Simulation summary

HSE06@PBE gives Zr3HfO8 (Amm2, #38) (at 15 GPa) a calculated direct band gap of 6.309 eV.
revPBE gives α-Ge3N4 ((0001) in-plane biaxial strain of -2.4%, no out-of-plane cell relaxation) a calculated direct band gap of 2.924 eV.
PBE predicts that BAlN2 (Pmn2_1, #31) has a calculated direct band gap of 4.565 eV.
HSE06@PBE gives Al2GaInS6 (R3, #146) a calculated direct band gap of 2.385 eV.
PBEsol predicts that ZnPt3O6 (Cmmm, #65) (ε_[100] = +1%, uniaxial) has a calculated direct band gap of 0.354 eV.
TASK gives InBN2 (P3m1) a calculated direct band gap of 1.388 eV.
HSE06@PBE gives WSnLi2O6 (R3, #146) a calculated direct band gap of 4.772 eV.
PBE gives AlGaN2 (Cm, #8) ((001) in-plane biaxial strain of +2%, no out-of-plane cell relaxation) a calculated direct band gap of 2.480 eV.
GW (G₀W₀@PBE) gives wurtzite AlP a calculated direct band gap of 3.369 eV. When AlP (F-43m) is measured, the smallest direct gap is 3.62 eV.
PBE gives CsInHf2O6 (P4/mmm) (at 9 GPa) a calculated direct band gap of 0.604 eV.
HSE06@PBE predicts that ZnMgO2 (P3m1, #156) has a calculated direct band gap of 3.224 eV. Experimentally, ZnMgO2 (alloy, P63mc) has a band gap of 4.5 eV (film).
PBE predicts that ZnSiS3 (Cc, #9) (+3% strain along [001], no Poisson relaxation) has a calculated direct band gap of 2.698 eV.
optB88-vdW predicts that SnSiO4 (C2) has a calculated direct band gap of 2.455 eV.
PBE predicts that Ti2CaBaO6 (Pmm2, #25) has a calculated direct band gap of 2.616 eV.
HSE06@PBE predicts that HgBr (I4/mmm, #139) (sheared by +3.38% between the [110] and [001] axes) has a calculated direct band gap of 3.345 eV.
PBE0@PBE predicts that PtZrS4 (C2/m, #12) has a calculated direct band gap of 2.182 eV.